compound	space group	case	functional	remark	volume [Å³ per atom]	experiment
SiP	R3m	-	rev-vdW-DF2	-	20.5	SiP (Cmc21): volume 20.64 Å³/atom (293 K, diffraction)
ordered Sn$_{0.375}$Si$_{0.125}$Ge$_{0.5}$	Amm2	-	GGA-PBEsol	-	26.8	-
GaAl$_{2}$BSb$_{4}$	Pm	-	r2SCAN+SOC	-	26.2	-
K2NiF4-type Rb2ZnF4	I4/mmm	-	AM05	-	17.2	-
NiPtBr$_{6}$	R-3	-	HSEsol	not the ground state	23.8	-
Sn2GeSi5	P3m1	-1.6% biaxial strain in the (0001) plane	HISS+SOC	-	22.8	-
zinc-blende ZnSe	F-43m	+1.5% uniaxial strain along [001]	r²SCAN	-	22.8	unstrained ZnSe (F-43m): volume 22.76 Å³/atom (diffraction)
Ba$_{2}$Ga$_{3}$Si$_{3}$In$_{2}$	C2	-	GGA-PBEsol	-	23.2	-
ordered In$_{0.8}$Ga$_{0.2}$P$_{0.2}$As$_{0.8}$	Imm2	-	HSE	-	26.7	-
TlInCd$_{2}$F$_{4}$Cl$_{2}$	I4mm	-	r²SCAN	-	21.1	-
LaSnSbO6	P312, #149	-	PET-MAD-S 1.6 (machine-learned potential)	-	14.3	-
Cd$_{3}$Zn$_{3}$S$_{2}$Se$_{4}$	P3m1	-1.6% uniaxial deformation along [1-100]	r²SCAN	-	24.4	-